Q: What does DFT-r2SCAN give for RaPb$_4$WO$_8$ in I$\bar{4}$, #82?
A: The theoretical band gap is 3.15 eV.

Task: estimate the DFT-r2SCAN result for Ca2MgMn2As2O2 in I-4m2.
Answer: volume 16.7 Å³ per atom

Task: estimate the DFT-PBE result for Tl$_3$GaF$_6$ in P$\bar{3}$1c, #163.
Answer: net magnetic moment 0.00 μB per atom

Q: What does r²SCANh give for LuCd2TaO6 in R3?
A: The formation energy is -2.60 eV per atom.

Task: estimate the DFT-r2SCAN result for SrPbLu$_2$O$_6$ in P2$_1$, #4.
Answer: theoretical band gap 2.68 eV

Q: What does r²SCAN+rVV10 give for NaMg$_3$AlS$_5$ in Cm, #8?
A: The formation energy is -1.53 eV per atom.

Q: What does DFT-r2SCAN give for K$_2$InH$_2$(BH$_4$) in P2$_1$/m, #11?
A: The volume is 16.5 Å³ per atom.

Q: What does r²SCAN+rVV10 give for Zn$_4$MnO$_2$N$_3$ in P1, #1?
A: The density is 5.73 g/cm³, the energy above competing phases is 54 meV/atom and the cohesive energy is 3.80 eV/atom.

Task: estimate the PET-MAD, in a cluster expansion on structures that the potential relaxed and DFT didn't result for Zr$_5$CuSn$_3$ in P6$_3$/mcm, #193 (pair: Cu Sn) (remark: or higher).
Answer: disordering temperature by a learned potential's cluster expansion 4000 K and temperature of full disorder by a learned potential's cluster expansion 4000 K

Task: estimate the DFT-r2SCAN result for RbCuC$_2$ in P4$_2$/mmc, #131.
Answer: volume 24.9 Å³ per atom
Experimentally, it has a volume of 25.13 Å³/atom (diffraction).

Task: estimate the DFT-r2SCAN result for FeNbO4 in Pnc2.
Answer: net magnetic moment 0.00 μB per atom

Q: What does DFT-HSE06 give for Al4BiSe5 in Amm2?
A: The theoretical band gap is 1.77 eV.

Q: What does DFT-HSE06 give for KAgIn$_2$Te$_4$ in I$\bar{4}$, #82?
A: The theoretical least direct gap is 0.80 eV.

Q: What does DFT-r2SCAN give for CaMo6S8 in R-3?
A: The formation energy is -1.03 eV per atom.

Q: What does DFT-PBE give for CrNi$_4$Cu$_2$Si in I4/mmm, #139?
A: The theoretical band gap is 0.00 eV.

Task: estimate the r²SCAN+rVV10 result for PbC6Cl2 in R-3m.
Answer: density 3.84 g/cm³, energy above competing phases 47 meV/atom, cohesive energy 6.22 eV/atom and states at Fermi level 0.00 per eV per atom

Q: What does r²SCAN+U give for Cs2MgMnF6 in Fm-3m?
A: The formation energy is -3.25 eV per atom.

Task: estimate the r²SCAN+rVV10 result for PtPoO$_4$ in P2$_1$2$_1$2, #18.
Answer: net magnetic moment 0.00 μB per atom

Q: What does DFT-HSE06 give for aluminum orthotantalate in I4$_1$md, #109?
A: The volume is 10.3 Å³ per atom.
Measurements on AlTaO4 (C2/m) find a volume of 11.73 Å³/atom (diffraction).

Task: estimate the r²SCAN+rVV10 result for CsTaS$_3$ in Pnma, #62.
Answer: net magnetic moment 0.00 μB per atom

Task: estimate the DFT-r2SCAN result for U3HfSb5 in P63/mcm.
Answer: net magnetic moment 0.90 μB per atom

Q: What does G0W0 with spin-orbit coupling give for LaBiOSe2 in P4/nmm?
A: The theoretical band gap is 0.63 eV.

Task: estimate the DFT-r2SCAN result for Zr$_2$Fe$_{12}$Si$_5$ in C2, #5.
Answer: density 6.80 g/cm³, energy above competing phases 81 meV/atom, cohesive energy 5.05 eV/atom and states at Fermi level 0.60 per eV per atom

Task: estimate the DFT-r2SCAN result for NaBaVO4 in Cmcm.
Answer: net magnetic moment 0.00 μB per atom

Q: What does DFT-PBE give for PrCoGe in I4$_1$md, #109 (remark: 4f levels left out)?
A: The theoretical band gap is 0.00 eV.

Q: What does DFT-PBE give for BaSr$_2$V$_2$O$_8$ in R$\bar{3}$m, #166?
A: The theoretical band gap is 3.63 eV.

Q: What does the free ion's multiplets give for Li$_7$Pr$_2$C in P2/m, #10?
A: The free f ion's effective moment at 300 K is 3.6 μB.

Q: What does DFT-PBE give for B20 rhodium monogermanide?
A: The formation energy is -0.50 eV per atom.
In the lab, RhGe (Pnma) shows a formation enthalpy of -113.8 kJ/mol (direct synthesis calorimetry).

Task: estimate the DFT-HSE06 result for ordered Mg$_{0.25}$Zn$_{0.75}$Te in P$\bar{4}$m2, #115.
Answer: theoretical band gap 2.45 eV
Experiment gives Mg0.25Zn0.75Te (alloy, F-43m) a band gap of 2.4 eV (UV-vis-NIR transmittance).

Q: What does DFT-r2SCAN give for Sc6Ta3N7 in R-3m?
A: The net magnetic moment is 0.00 μB per atom.

Q: What does a study of an altermagnet's splitting in HSE06 (with r²SCAN+U+rVV10's k-mesh correction) give for CrVI2Br2 in C2/c?
A: The mean altermagnetic splitting in HSE06 is 0.039 eV.

Q: What does r²SCAN+U give for La$_2$CrVO$_6$ in P2$_1$/c, #14?
A: The net magnetic moment is 0.00 μB per atom.